Calculated properties

formula	space group	theory	result	experiment
monoclinic V5B4S4	C2/m	GGA-PBE	largest atom-resolved magnetic moment 1.05 Bohr magnetons; saturation magnetization 0.00 T; absolute spin polarisation at the Fermi level 0.0 %; energy by which FM order is favored over the best competing order -23 meV per magnetic atom	-
cubic nickel diantimonide	Pa-3	r²SCAN+rVV10	magnetic moment per atom 0.00 μ_B/atom	-
ThRuP	P-6m2	r²SCAN+rVV10	formation energy from the elements -1.06 eV per atom	-
triclinic Au3HgAsO4	P1	HSE06+D3	volume per atom 15.5 Å3/atom	-
cubic SnZnCa	F-43m	r²SCAN	magnetic moment per atom 0.00 μ_B/atom	-
rhombohedral Bi2LaTe2F2	R-3m	HSE	calculated min. direct gap 0.88 eV	-
orthorhombic WSb2O6	Fmm2	HSE06 with spin-orbit coupling	calculated E_g 2.81 eV	WSb2O6 (P-1): band gap = 2.42 eV (nanostructure, UV-vis absorption edge of a suspension)
rhombohedral BeMnB2O6	R-3	r²SCAN+U	volume per atom 7.7 Å3/atom	-
rhombohedral Re3Na5O12	R-3	r²SCAN	density 6.19 g/cm^3; energy relative to competing phases 116 meV/atom; cohesive energy E_c 4.93 eV per atom	-
orthorhombic CrMnBeS4	Pnma	r²SCAN	largest atom-resolved magnetic moment 3.76 Bohr magnetons; saturation magnetization 0.69 T; absolute spin polarisation at the Fermi level 100 %; energy by which FM order is favored over the best competing order 40 meV per magnetic atom	-
tetragonal Ga4V2Sc	I4/mmm	r²SCAN	volume per atom 15.3 Å3/atom	-
hexagonal SnPt2La	P63/mmc	r²SCAN	magnetic moment per atom 0.00 μ_B/atom	-